First-principles data

| crystal | space group | case | method | remark | calculated minimum vertical band gap [eV] | observed |
|---|---|---|---|---|---|---|
| ZnO | I4/m | - | MS1 | - | 1.349 | ZnO (wurtzite, P63mc): band gap = 3.2 eV |
| tetragonal AgCsCl₂ | - | - | hybrid DFT (HSE06) | - | 4.039 | - |
| M'-TaYO₄ | - | -2% (100) biaxial strain | hybrid DFT (HSE06) | - | 6.111 | unstrained TaYO4 (C2/c): band gap = 5.0 eV (transmittance) |
| LaKS₂ | R3̄m, #166 | - | hybrid DFT (HSE06) | - | 3.825 | - |
| ordered Cd₀.₅Zn₀.₅Se₀.₇₅Te₀.₂₅ | Pm, #6 | - | hybrid DFT (HSE06) | - | 1.700 | - |
| ZnS | P6₂22, #180 | - | B3LYP | - | 3.136 | ZnS (sphalerite, F-43m): band gap = 3.6 eV (at Γ) |
| GaAl2As3 | I-4m2 | on the lattice of GaAl2P3 | DFT (r2SCAN) | - | 1.875 | - |
| Hg8S3SeTe4 | P3m1 | on the lattice of Cd8S3SeTe4 | LC-ωPBE | - | 3.967 | - |
| 4H-SnS₂ | P6₃mc, #186 | under an applied pressure of 2 GPa | mTASK | - | 2.495 | SnS2 (CdI2 type, P-3m1) at ambient pressure: smallest direct gap = 2.88 eV (single crystal, forbidden direct transitions, optical absorption) |
| ordered Ba₀.₅Ca₀.₅CuP | P3̄m1, #164 | - | mTASK | doubtful: the gap is so narrow that the bands may be crossed or inverted | 1.181 | - |
| LuAlTa2O8 | P2/m | on the lattice of ScAlTa2O8 | DFT (PBEsol) | - | 2.364 | - |
| HfCaO₃ | Imma, #74 | - | hybrid DFT (HSE06) | - | 5.723 | - |